Simulation summary

| Crystal | Space group | Theory | Result | experiment |
|---|---|---|---|---|
| MgMn4Se5 | I-4 | HSE06 hybrid DFT | calculated smallest direct gap 3.41 eV | - |
| KNaO | Cmcm | HSE06 hybrid DFT | calculated smallest direct gap 2.87 eV | - |
| K5BiO5 | Cm | HSE06 hybrid DFT | calculated smallest direct gap 2.72 eV | - |
| K2W4O13 (dipotassium tetratungstate) | P-1 | HSE06 hybrid DFT | calculated smallest direct gap 3.83 eV | - |
| CO2 (carbon dioxide) | Cmce | PBE0 | calculated smallest direct gap 9.33 eV; D_calc 1.35 g/cm3; decomposition energy (negative if stable) 5 meV per atom | CO2 (solid, Pa-3): density 1.56 g/cm³ (solid) |
| CoO (cobalt monoxide) | P1 | r²SCAN+U | calculated smallest direct gap 2.97 eV | - |
| Tl2BiSbO4 | C2 | HSE06 hybrid DFT | calculated smallest direct gap 2.80 eV | - |
| Cu2MgAl2Te5 | C2 | HSE06 hybrid DFT | calculated smallest direct gap 2.23 eV | - |
| KCu3S2 | C2/m | HSE06 hybrid DFT | calculated smallest direct gap 1.65 eV | band gap 1.46 eV (powder, UV-vis absorption) |
| NaAlSe2 | I4/mcm | HSE06 hybrid DFT | calculated smallest direct gap 3.50 eV; D_calc 3.73 g/cm3; decomposition energy (negative if stable) 28 meV per atom | - |
| Tl2CdSnSe4 | I-42m | HSEsol | calculated smallest direct gap 0.96 eV; D_calc 7.25 g/cm3; decomposition energy (negative if stable) -14 meV per atom | band gap 1.32 eV (300 K, optical absorption), density 7.144 g/cm³ (α, tetragonal, from X-ray lattice parameters) |
| LiCuO2 | R-3m | r²SCAN+rVV10 | calculated smallest direct gap 1.25 eV | - |